Task: estimate the DFT-r2SCAN result for a vanadium-on-niobium substitution in NbMo7 (P4/mmm) (1 in every 4 substituted).
Answer: DOS within ~0.4 eV of E_F 0.511 states/eV per atom

Task: estimate the DFT-HSE06 result for a neutral Co vacancy in W2Rh3Co3 (P-6m2) (24-atom cell).
Answer: DOS within ~0.4 eV of E_F 0.371 states/eV per atom, DOS spin polarization near E_F -5.11 %, net μ_spin per cell 11.43 μ_B and maximum local spin moment 1.834 μ_B

Q: What does HSEsol give for HfZr2Au2NiAl3 (Amm2)?
A: The DOS within ~0.4 eV of E_F is 0.304 states/eV per atom.

Task: estimate the DFT-PBEsol result for Cd substituting for Ag in Pt2AuAg3 (P-3m1) (1 in 18).
Answer: DOS within ~0.4 eV of E_F 0.391 states/eV per atom

Q: What does DFT-HSE06 give for a neutral vanadium monovacancy (v_V) (site 4 of 5) in V12Pt3As (Pmmm) (periodic cell with 32 atoms)?
A: The DOS within ~0.4 eV of E_F is 0.656 states/eV per atom.

Q: What does DFT-PBEsol give for a neutral Se vacancy (next to 1 Sb and 2 Ti) in a sheet of TiSbSe4 (36-atom cell)?
A: The DOS within ~0.4 eV of E_F is 0.323 states/eV per atom.

Task: estimate the DFT-PBEsol result for Mn substituting for V in VCr3 (P4/mmm) (1 in 8).
Answer: DOS within ~0.4 eV of E_F 0.635 states/eV per atom

Task: estimate the PBEsol+U result for skutterudite NdRu4Sb12.
Answer: DOS within ~0.4 eV of E_F 0.544 states/eV per atom, DOS spin polarization near E_F 8.17 % and maximum local spin moment 3.108 μ_B

Task: estimate the rev-vdW-DF2 result for an arsenic-on-tin substitution (As_Sn) in CaPtSn (P31m) (1 in every 9 substituted).
Answer: DOS within ~0.4 eV of E_F 0.476 states/eV per atom

Q: What does DFT-HSE06 give for an atomically thin sheet of Zr2VSe6 (remark: doubtful: the run may have ended in a false, metastable or unconverged electronic or spin state)?
A: The DOS within ~0.4 eV of E_F is 0.150 states/eV per atom, the DOS spin polarization near E_F is 77.52 % and the maximum local spin moment is 1.194 μ_B.

Q: What does r2SCAN+rVV10 give for an iron-on-nickel substitution (Fe_Ni) in Sc3PdNi2 (P4/mmm) (1 in every 8 substituted)?
A: The DOS within ~0.4 eV of E_F is 0.623 states/eV per atom.

Q: What does vdW-DF3-opt1 give for Y2Pt (Pnma)?
A: The DOS within ~0.4 eV of E_F is 0.932 states/eV per atom.

Task: estimate the optB86b-vdW result for the neutral oxygen interstitial (O_i) in Zr5N2 (P-1) (periodic cell with 28 atoms).
Answer: DOS within ~0.4 eV of E_F 0.678 states/eV per atom

Q: What does DFT-PBEsol give for Bi substituting for Si (9-fold site) in ScRuSi (P-62m) (1 in 9)?
A: The DOS within ~0.4 eV of E_F is 0.356 states/eV per atom.

Q: What does HISS give for a neutral Zr vacancy in Hf2ZrC3 (P-3m1) (36-atom cell)?
A: The DOS within ~0.4 eV of E_F is 0.223 states/eV per atom.

Q: What does rMS-RPBEl give for a neutral In-on-Pd antisite (next to 3 Hf, 3 In, 4 Pd and 1 Zr) in HfZrPd4In2 (P-6m2) (32-atom cell)?
A: The DOS within ~0.4 eV of E_F is 0.512 states/eV per atom.

Q: What does r2SCAN+SOC give for a neutral Sc-on-Sb antisite in Sc3C2Sb (P63/mmc) (36-atom cell)?
A: The DOS within ~0.4 eV of E_F is 0.483 states/eV per atom.

Task: estimate the r2SCAN+SOC result for a copper-on-germanium substitution (Cu_Ge) in Ca3ZnAl3Ge2 (P31m) (1 in every 6 substituted).
Answer: DOS within ~0.4 eV of E_F 0.309 states/eV per atom

Task: estimate the DFT-PBEsol result for Li substituting for Au in CrPd2Au (P4/mmm) (1 in 8).
Answer: DOS within ~0.4 eV of E_F 0.875 states/eV per atom, DOS spin polarization near E_F 75.22 %, net μ_spin per cell 26.38 μ_B and maximum local spin moment 3.211 μ_B

Q: What does HSEsol give for neutral gold on the palladium site (Au_Pd) (site 3 of 3) in Pd2Au3Cu (C2/m) (periodic cell with 36 atoms)?
A: The DOS within ~0.4 eV of E_F is 0.261 states/eV per atom.

Q: What does r2SCAN+SOC give for a neutral zinc monovacancy (V_Zn) in ScHfRhZn (F-43m) (periodic cell with 32 atoms)?
A: The DOS within ~0.4 eV of E_F is 0.614 states/eV per atom.

Q: What does DFT-HSE06 give for Ta2Si (I4/mcm)?
A: The DOS within ~0.4 eV of E_F is 0.421 states/eV per atom.

Q: What does rev-vdW-DF2 give for Hf3Ti7Ga3Sb3 (P-62m)?
A: The DOS within ~0.4 eV of E_F is 0.786 states/eV per atom.

Task: estimate the DFT (LDA) result for Fe3Ge (Pm-3m).
Answer: DOS within ~0.4 eV of E_F 1.030 states/eV per atom, DOS spin polarization near E_F -55.78 % and maximum local spin moment 2.045 μ_B
Experimentally, it has an ordered moment of 2.2 μB (for Fe, magnetization and Mossbauer spectroscopy).

Q: What does DFT (LDA) give for neutral titanium on the germanium site (Ti_Ge) in Ti3Mo3Ge2Si (P31m) (periodic cell with 27 atoms)?
A: The DOS within ~0.4 eV of E_F is 0.781 states/eV per atom.

Task: estimate the DFT-PBEsol result for LiBa2RuO6 (Fm-3m).
Answer: DOS within ~0.4 eV of E_F 0.537 states/eV per atom and maximum local spin moment 0.000 μ_B

Q: What does DFT-HSE06 give for a neutral gold monovacancy (V_Au) in CaAuF4 (I4/mcm) (periodic cell with 24 atoms) (remark: doubtful: the average over energy may be far from the value at the Fermi level itself, and can even change the other way)?
A: The DOS within ~0.4 eV of E_F is 0.292 states/eV per atom.

Task: estimate the DFT-PBEsol result for CoPd5HfGe4 (Amm2).
Answer: DOS within ~0.4 eV of E_F 0.453 states/eV per atom

Q: What does SOGGA11 give for TiSn2PtSe8 (P2/m)?
A: The DOS within ~0.4 eV of E_F is 0.275 states/eV per atom.

Q: What does HISS give for a tantalum-on-niobium substitution (Ta_Nb) in TiNbRu2 (P4/mmm) (1 in every 8 substituted) (remark: doubtful: the cells may differ in a second way, such as a distortion that only some of them made, so their differences needn't come from the stated change)?
A: The DOS within ~0.4 eV of E_F is 0.484 states/eV per atom.

Task: estimate the r2SCAN+SOC result for CaYIn6 (P4/mmm).
Answer: DOS within ~0.4 eV of E_F 0.438 states/eV per atom

Task: estimate the r2SCAN+D3(BJ) result for NbVS4 (C2/m).
Answer: DOS within ~0.4 eV of E_F 0.297 states/eV per atom, DOS spin polarization near E_F -54.01 % and maximum local spin moment 1.205 μ_B